With DFT-PBE, we obtain for MgZnO2 (P3m1) (at 15 GPa) a unit-cell parameter a of 3.219 Å, a lattice constant c of 4.947 Å, a volumetric mass density of 4.552 g/cm3, a mean nearest-neighbour distance of 1.931 Å, a shortest center-to-vertex distance in the Mg coordination polyhedron of 1.920 Å and a maximum first-shell Mg–neighbour separation r_max of 1.942 Å.
With DFT-PBE, we obtain for rhombohedral Ga2InO6Sc (R3) a unit-cell parameter a of 5.253 Å, a lattice constant c of 14.22 Å, a volumetric mass density of 5.794 g/cm3, a mean nearest-neighbour distance of 2.001 Å, a shortest center-to-vertex distance in the Sc coordination polyhedron of 2.067 Å and a maximum first-shell Sc–neighbour separation r_max of 2.223 Å.
Calculations on hexagonal Ge3HfSrZn6 (P-6) ((0001) biaxial strain, ε = +0.8%) with DFT-PBEsol yield a unit-cell parameter a of 7.532 Å, a lattice constant c of 3.950 Å, a volumetric mass density of 7.496 g/cm3, a mean nearest-neighbour distance of 2.617 Å, a shortest center-to-vertex distance in the Zn coordination polyhedron of 2.520 Å and a maximum first-shell Zn–neighbour separation r_max of 2.983 Å.
Calculations on monoclinic AgLiO6V2 (C2/c) with PBE+U yield a unit-cell parameter a of 10.59 Å, a b lattice parameter of 10.41 Å, a lattice constant c of 5.851 Å and a lattice parameter β (conventional cell) of 114.0 °.
Calculations on a free-standing 2D crystal of NbTe4W with DFT-PBEsol yield a unit-cell parameter a of 3.534 Å, a b lattice parameter of 6.125 Å, a mean nearest-neighbour distance of 2.729 Å, a thickness d from the bottommost to the topmost atom of 3.838 Å, a shortest center-to-vertex distance in the Te coordination polyhedron of 2.710 Å and a maximum first-shell Te–neighbour separation r_max of 2.793 Å.
Calculations on hexagonal tungsten trisulphide (WS3) (P6/mmm) (external pressure of 2 GPa) with DFT-PBEsol yield a unit-cell parameter a of 8.947 Å, a lattice constant c of 4.604 Å, a volumetric mass density of 4.370 g/cm3, a mean nearest-neighbour distance of 2.308 Å, a shortest center-to-vertex distance in the S coordination polyhedron of 2.302 Å and a maximum first-shell S–neighbour separation r_max of 2.314 Å.
With DFT-PBEsol, we obtain for monoclinic CdMg2O6Zn3 (Cm) a unit-cell parameter a of 12.05 Å, a b lattice parameter of 3.302 Å, a lattice constant c of 7.808 Å, a volumetric mass density of 5.007 g/cm3, a mean nearest-neighbour distance of 1.987 Å and a lattice parameter β (conventional cell) of 104.6 °.
With DFT-PBEsol, we obtain for trigonal Al6As3NP2 (P3m1) a unit-cell parameter a of 3.827 Å, a lattice constant c of 18.77 Å, a volumetric mass density of 3.226 g/cm3 and a mean nearest-neighbour distance of 2.280 Å.
With DFT-PBE, we obtain for orthorhombic Hf2O16Si4SnZr (Immm) a unit-cell parameter a of 6.393 Å, a b lattice parameter of 6.568 Å, a lattice constant c of 11.89 Å, a volumetric mass density of 6.222 g/cm3, a mean nearest-neighbour distance of 1.858 Å and a shortest center-to-vertex distance in the Hf coordination polyhedron of 2.042 Å.
With DFT-PBE, we obtain for monoclinic Ni3PdSi4 (Pm) ((100) biaxial strain, ε = -1%) a unit-cell parameter a of 5.371 Å, a b lattice parameter of 3.337 Å, a lattice constant c of 5.737 Å, a volumetric mass density of 6.376 g/cm3, a mean nearest-neighbour distance of 2.317 Å and a shortest center-to-vertex distance in the Si coordination polyhedron of 2.256 Å.
Calculations on LiMnPO4 (Pnma) (-1.5% uniaxial strain along [001]) with DFT-PBEsol (remark: not the ground state) yield a unit-cell parameter a of 10.44 Å, a b lattice parameter of 6.093 Å, a lattice constant c of 4.649 Å, a volumetric mass density of 3.525 g/cm3, a mean nearest-neighbour distance of 1.706 Å and a shortest center-to-vertex distance in the O coordination polyhedron of 1.532 Å. Experimentally, LiMnPO4 (Pnma) has a = 10.419, b = 6.088, c = 4.73 Å (150 K, four-circle X-ray diffraction, on the paper's own axes). Experimentally, unstrained LiMnPO4 (lithiophilite, Pnma) has a density of 3.5 g/cm³.
Calculations on Au2AgIn (P-6m2) with DFT-PBE yield a unit-cell parameter a of 3.103 Å, a lattice constant c of 9.307 Å, a volumetric mass density of 13.20 g/cm3 and a mean nearest-neighbour distance of 2.920 Å.